According to r²SCAN, orthorhombic SnPtY2 (space group Pmn21) has a mean atomic volume of 25.0 Å^3/atom.
According to r²SCAN, tetragonal Ir2CaH4 (space group I41/a) has a mean atomic volume of 9.6 Å^3/atom.
According to r2SCAN+rVV10, TaO2Cl (space group Pnma) has a mean atomic volume of 18.0 Å^3/atom.
According to r²SCAN, monoclinic LiOH·H2O (space group C2/m) has a mean atomic volume of 7.5 Å^3/atom. As measured, LiOH·H2O (C2/m) has a volume of 7.59 Å³/atom (diffraction).
According to GGA-PBE, W3Be (space group Pm-3n) has a mean atomic volume of 14.5 Å^3/atom.
According to HSE, rhombohedral HfZnO3 (space group R-3) has a mean atomic volume of 11.6 Å^3/atom.
At the r²SCAN level, rhombohedral Zn9Ni8Y2 (space group R-3m) shows a mean atomic volume of 13.7 Å^3/atom.
At the r2SCAN+rVV10 level, tetradymite-type Sb2Te2Se shows a mean atomic volume of 31.1 Å^3/atom. Experimentally, it has a volume of 30.32 Å³/atom (302 K, diffraction).